When NaAg2GaCl6 [R3] is calculated with r2SCAN+SOC, the hole conductivity effective mass (directional harmonic mean) is 2.991 m₀.

We ran MACE-MPA-0 (machine-learned potential) on Ta4CuGa [I422] and found that its softest optical mode frequency at q = 0 (negative if unstable) is 57.74 cm-1.

When Ti6Ga2BC [Fm-3m] is calculated with DFT (r2SCAN), the atomic volume is 14.7 A^3/atom.

When Sn2TaNbO7 [Cm] (+1% uniaxial strain along [001]) is calculated with DFT (r2SCAN), the mean transverse normal strain is -0.299 %.

When CsRbLi2S2 [P4mm] is calculated with hybrid DFT (HSE06) (remark: without LO-TO splitting), the maximum zone-center phonon frequency (no LO-TO splitting) is 390 cm-1.

When NaHSe [P21/m] is calculated with CAM-B3LYP, the Debye temperature from elastic wave velocities is 177.2 K.

We ran PBEsol+DMFT on PdPtGe [P4/nmm] and found that its long-time d-shell moment in the paramagnet (maximum over sites) is 0.013 μB, its maximum equal-time d-shell moment is 0.707 μB and its mass enhancement m*/m is 1.017.

We ran DFT (r2SCAN) on Na3MnH6 [R-3] and found that its volumetric mass density is 2.032 g/cc, its ⟨d_NN⟩ is 1.843 angstrom, its unit-cell parameter a is 5.357 angstrom, its lattice parameter c is 12.82 angstrom and its average distance from the Mn site to its 6 nearest neighbors is 1.643 angstrom.

When Al6AsP2Sb3 [C2/m] is calculated with PET-OMAD-S (machine-learned potential), the atomic volume is 19.6 A^3/atom.

We ran DFT (LDA) on P2Se [P21/m] and found that its atomic volume is 19.6 A^3/atom.

We ran sX-LDA on GeSi3 [P-4m2] (+1.5% biaxial strain in the (001) plane) and found that its calculated bandgap energy is 0.53 eV.

We ran DFT (r2SCAN) on beta-Ga2O3 [C2/m] (+1% uniaxial strain along [010]) and found that its atomic volume is 10.6 A^3/atom. Experimentally, unstrained Ga2O3 (C2/m) has a volume of 10.44 Å³/atom (273 K, diffraction).

We ran hybrid DFT (HSE06) on LiO [P-62m] and found that its calculated bandgap energy is 4.23 eV. As measured, LiO (P63/mmc) has an optical gap of 3.0 eV (powder, 295 K, UV/Vis diffuse reflectance).

We ran DFT-PBEsol on Al7As2Sb5 [R3m] (+2% uniaxial strain along [11-20]) (remark: without LO-TO splitting) and found that its maximum zone-center phonon frequency (no LO-TO splitting) is 357 cm-1.

When Al2Ga2N3As [Cm] is calculated with PET-OMat-S (machine-learned potential), the atomic volume is 13.7 A^3/atom.

We ran PET-OMAD-S (machine-learned potential) on RuRh3 [Pmmm] and found that its compression modulus is 288 GPa.

We ran PET-OMat-S (machine-learned potential) on La2YRu3Si6 [C2/m] and found that its formation energy from the elements is -0.73 eV per atom.

When ZnMg3S3Se [R3m] (on the lattice of CdMg3S3Se) is calculated with r2SCAN+D3(BJ)-ATM, the ε_∞ (isotropic average) is 4.281, the direction-averaged n(0) is 2.069 and the birefringence (n_e − n_o) is -0.031.

We ran hybrid DFT (HSE06) on ZrAgAl [P-6m2] (-0.75% uniaxial strain along [0001]) and found that its calculated bandgap energy is 0.00 eV.

We ran DFT (r2SCAN) on ReAlSn [I4mm] and found that its atomic volume is 16.4 A^3/atom.

When Co3Rh [Pm-3m] (on the lattice of Ir3Rh) is calculated with hybrid DFT (HSE06) (remark: doubtful: the run may have ended in a false, metastable or unconverged electronic or spin state), the softest optical mode frequency at q = 0 (negative if unstable) is 121.4 cm-1.

When Ba2CN2Br2 [C2/m] (-1% biaxial strain in the (001) plane) is calculated with r2SCAN+D4, the strain-induced change in total energy is 0.744 meV/atom and the average in-plane normal stress (+ tensile, − compressive) is -0.454 GPa.

We ran AM05 on Rb3KN4F2 [Cm] and found that its calculated bandgap energy is 0.00 eV.

When Ti6InSn [P-6m2] (on the lattice of Ti6InGe) is calculated with DFT-PBEsol, the 300 K lattice-scattering resistivity in the basal plane is 126.2 μΩ·cm, the c-axis electron-phonon resistivity at 300 K is 42.25 μΩ·cm, the electron-phonon coupling constant λ is 0.382 and the conduction-electron mean free path at 300 K is 3.086 nm.

When SbAlO2S [P4mm] is calculated with DFT-PBEsol, the atomic volume is 14.5 A^3/atom.

We ran DFT (r2SCAN) on TaNO [C2/m] (-2.4% biaxial strain in the (001) plane, other dimensions held) and found that its strain-induced change in total energy is 29.06 meV/atom and its average in-plane normal stress (+ tensile, − compressive) is -14.95 GPa.

When BaCa2PAs [P4mm] is calculated with DFT-PBEsol, the Voigt–Reuss–Hill shear modulus is 9.00 GPa, the VRH-averaged elastic modulus E is 24.52 GPa, the elastic tensor component C11 is 55.32 GPa, the elastic tensor component C12 is 11.32 GPa and the elastic tensor component C13 is 23.21 GPa.

We ran DFT-PBEsol on BeAg2TiSe4 [I-42m] (remark: without LO-TO splitting) and found that its maximum zone-center phonon frequency (no LO-TO splitting) is 427 cm-1.

We ran HISS on La2IrAg [P21/m] and found that its atomic volume is 27.3 A^3/atom.

When Al4P2AsSb [R3m] (at 4 GPa) is calculated with r2SCAN+D3(BJ), the calculated E_g (direct) is 1.202 eV.

We ran MN12-SX on Cd5STe4 [R3m] (-0.8% uniaxial strain along [1-100]) and found that its calculated E_g (direct) is 1.012 eV.

We ran rVV10 on W2TiMoTe8 [P3m1] and found that its density of states within about 0.4 eV of the Fermi energy is 0.314 states/eV per atom, its Voigt–Reuss–Hill shear modulus is 22.21 GPa, its VRH-averaged elastic modulus E is 55.75 GPa, its elastic tensor component C11 is 97.53 GPa, its elastic tensor component C12 is 30.57 GPa and its elastic tensor component C13 is 16.28 GPa.